Calculated properties

1. CaU2O6 [Immm]: HSE06 hybrid DFT computed smallest direct gap 2.56 eV
2. Hg2CdZnS4 [I-42m]: a thermal average over PBEsol's bands (fitted to HSE06's, with spin-orbit coupling) m*_cond (electrons, HSE06 bands) 0.139 m_0
3. Ni7ZnAs2 [I4/mmm]: r2SCAN meta-GGA B_0 178 GPa
4. Cd2Si2AsP3 [C2]: TASK computed min. direct gap minus E_g (TASK mGGA) 0.00 eV
5. Na4Sc3InSi8O24 [P2]: r2SCAN meta-GGA average volume per atom 11.5 Å³ per atom
6. cubic FeGe: DFT (PBEsol) computed E_gap 0.00 eV; vs measured: band gap 0 eV (a metal, no gap)
7. Ag9AlS6 [P1]: HSE06 hybrid DFT computed smallest direct gap 1.01 eV
8. MgPt3O6 [Cmmm]: Boltzmann equation in r²SCAN+U proportion of κ_lat due to intermode phonon tunnelling at 300 K (Boltzmann transport, r²SCAN+U) 0.62 %, ratio of κ_ph along the most conductive direction to that along the least conductive (300 K, Boltzmann equation, r²SCAN+U) 1.70, lattice thermal conductivity along the least conductive direction at 300 K (BTE, r2SCAN+U) 22.71 W/(m·K), r2SCAN+U BTE mode-averaged phonon linewidth normalized by frequency at 300 K 1.00 %, average κ_lat (r2SCAN+U, 300 K) 30.7 W/(m·K)